DFT results

| Crystal | Case | Method | V/N [A^3/atom] | experiment |
|---|---|---|---|---|
| fluorite calcium fluoride | under biaxial strain of -0.5% in the (111) plane | r2SCAN | 13.3 | unstrained CaF2 (Fm-3m): volume 13.58 Å³/atom (diffraction) |